How well do first-principles methods describe Tl2Ni(CN)4 (P21/c)?

Volume
- calculated, r²SCAN: 18.21 Å³/atom
- expt.: 18.55 Å³/atom (293 K, diffraction)